DFT-PBEsol run on L10 NiFe (space group P4/mmm), (001) in-plane biaxial strain of +2%, no out-of-plane cell relaxation finished: net magnetic moment μ = 1.63 Bohr magnetons per atom [experiment: unstrained Fe0.5Ni0.5 (alloy, Fm-3m): saturation moment per atom = 1.65 μB (magnetisation)]
DFT-PBEsol run on NbMoCo2Si2 (space group Pmn21) finished: electronic DOS in a window of about ±0.4 eV centered on the Fermi energy = 0.655 states/eV per atom